(112̄0)-oriented MnZn₄Se₅ surface [R3m], 4.1 Å thick film | MACE-MPA-0 (machine-learned potential) | surface energy 0.26 J/m2
CsRb₃Cl₂Br₂ [I4/mmm] | PBE+D3 | transverse speed of sound in a polycrystal 1.440 km/s | elastic Debye temperature 136.1 K
MoSeTe [Pm], 2D form, 2-layer | PBE+D3(BJ) (remark: doubtful) | work function 4.36 eV
PdPtS₂ [I4₁22] | r2SCAN+rVV10 | theoretical band gap 0.17 eV
HfNbCN [P-6m2], neutral N vacancy, 32-atom cell | DFT (PBEsol) | mean outward shift of the defect site's first shell of neighbours -0.007 Å | largest shift of a host atom 0.074 Å
3R-MoSSe, 2D form, 2-layer | PBE+D3(BJ) (remark: doubtful) | electron affinity 3.57 eV
ScAgGe [P6̄2m] | r2SCAN meta-GGA | lattice constant a 6.881 Å | lattice constant c 4.033 Å | density 6.791 g/cm³ | mean distance to the nearest neighbour 2.703 Å | shortest distance between two atoms 2.611 Å; vs measured: a = 6.865 Å (Guinier powder X-ray diffraction)
HfTaSe₄ [C2/m], 2D form, 4-layer | PBE+D3(BJ) | mean distance to the nearest neighbour 2.613 Å | height between the outermost atoms 21.59 Å | mean spacing of the layers 6.101 Å
(010)-oriented ZrTiNbN₃ surface [Imm2], 4.4 Å thick film | rev-vdW-DF2 | density of states within about 0.2 eV of the Fermi level 0.534 states/eV per atom
MoP [P-6m2], (11-20) surface, 11.3 Å film | DFT (PBE) | density of states within about 0.2 eV of the Fermi level 0.719 states/eV per atom
ordered Si₀.₅Ge₀.₅ [P6̄m2], aluminum on the silicon site (next to 4 Si), 1/36 substitution | DFT (PBE) | lattice constant a 3.949 Å | lattice constant c 13.07 Å | mean distance from the doped site to its 4 nearest neighbours 2.453 Å | change in volume per atom 0.307 %
4H-CdI₂ [P6₃mc], 2D form, layer number N = 1 | HSE06@PBE | theoretical band gap 3.29 eV; vs measured: bulk CdI2 (P63mc): band gap 3.47 eV (an indirect gap, at an unstated temperature, from the absorption edge)
MgZnCd2O4 [Cmc21] | r2SCAN meta-GGA | formation energy -1.73 eV/atom
(101̄1)-oriented PdCo₂Si₆ surface [P3̄m1], 6.2 Å thick film | DFT-LDA | surface energy 1.37 J/m2
NbSeSBr₂ [Cm] | SCAN | hole mass (harmonic mean over directions) 1.636 m_e
Ge₄S₂SeTe [Pm], 2D form, 2-layer | HSE06@PBE | theoretical smallest direct gap 0.685 eV
ordered Hf₀.₆Zr₀.₄N [C2/m], tin on the zirconium site, 1/6 substitution | DFT (PBEsol) | density of states within about 0.4 eV of the Fermi level 0.286 states/eV per atom
Fe2CoNi [Pmmm] | DFT (PBEsol) | density of states within about 0.4 eV of the Fermi level 1.130 states/eV per atom | spin polarisation near the Fermi level -27.28 % | largest spin moment on one atom 2.475 μB
(101)-oriented TiTa₂Ru₃ surface [P4/mmm], 8.7 Å thick film | DFT (PBEsol) | mean distance to the nearest neighbour 2.577 Å | distance between the film's outermost nuclei 7.488 Å | shortest distance between two atoms 2.484 Å
ordered WS₁.₅Se₀.₅ [Cm], 2D form, 5-layer | PET-OMAD-S+D3(BJ) (machine-learned potential) | cleavage energy 0.96 J/m2
MgAl₂, film with its surfaces parallel to the (0001) planes, ~7 Å thick ({111} of the parent cubic lattice), outermost Al replaced by Tl | rSCAN | work function 3.72 eV
MnPdTe₂ [P3̄m1] | MACE-MPA-0 (machine-learned potential) | bulk modulus 47 GPa
Pt₂Co₃Ni₃ [C2/m] | r2SCAN meta-GGA (remark: doubtful: it includes the strain energy of another functional's geometry) | formation energy -0.05 eV/atom
(010)-oriented M'-YTaO₄ surface [P2/c], 16.6 Å thick film | DFT (PBE) | theoretical band gap 4.11 eV; vs measured: YTaO4 (P2/c): optical gap 5.1 eV (at an unstated temperature, from absorption and luminescence, on a powder)